Simulation summary

* La₂MoO₆ (lanthanum molybdenum oxide) (I4₁/acd, tetragonal), Ge_Mo defect, 1 in every 4 substituted: r²SCAN total spin moment ms of the cell 2 μB, largest atomic spin magnetic moment 0.347 μB
* Cr₅B₆ (chromium boride) (Cmmm, orthorhombic): LDA density of states N(E) averaged over approximately EF ± 0.4 eV 0.658 states/eV per atom
* NaMoF₆ (sodium molybdenum fluoride) (Fm3̄m, cubic), (001) surface plane, t_film = 4.2 Å: PBEsol largest atomic spin magnetic moment 0.811 μB
* Mn-Co-Ga compound MnCo₃Ga₂ (P4/mmm, tetragonal): PBEsol net magnetization 0.7 μB/atom
* ZrAu (P4/nmm), (100) surface, 12.3 Å film: r²SCAN E_vac − EF 3.5 eV
* CsRbLiDyBr₆ (Pmmm, orthorhombic): PET-OMat-S (machine-learned potential) ΔHf -1.9 eV/atom
* Ti-Ir compound Ti₃Ir (Immm, orthorhombic), (010) surface plane, t_film = 4.4 Å: r2SCAN+SOC computed electronic band gap 0.0 eV; vs lab value: bulk Ti3Ir (Pm-3n): band gap = 0 eV (a metal, no gap)
* vacancy-ordered double perovskite Rb₂HfCl₆(111) surface, t_film = 17.5 Å: TM (remark: doubtful: it includes the strain energy of another functional's geometry) surface energy γ 0.1 J/m^2